DFT results

We ran RPBE on cubic NdB6 (Pm-3m) and found that its elastic tensor component C33 is 444 GPa, its elastic tensor component C44 is 62.7 GPa and its elastic tensor component C66 is 62.7 GPa. Measurements on NdB6 (Pm-3m) find a C44 of 59 GPa (single crystal, 200 K, ultrasonic).
We ran HSE on rock-salt PbSe (Fm-3m) (remark: of the electrons alone, at long wavelengths) and found that its n is 4.03 and its birefringence magnitude is 0.000. Experiment gives PbSe (Fm-3m) a refractive index of 4.6 (at 3000 nm).
When orthorhombic CsHoZnTe3 (Cmcm) is calculated with r²SCAN+D4, the mean atomic volume is 35.9 Å³/atom. In experiments on it, the volume is 35.31 Å³/atom (153 K, diffraction).
When Cs2ZnGe3S8 (P21/c) (on the r2SCAN+rVV10 structure) is calculated with r²SCAN with spin-orbit coupling (remark: it relaxed far from the starting structure), the theoretical band gap Eg is 2.44 eV. Experiment gives Cs2ZnGe3S8 (phase not stated) a band gap of 3.32 eV.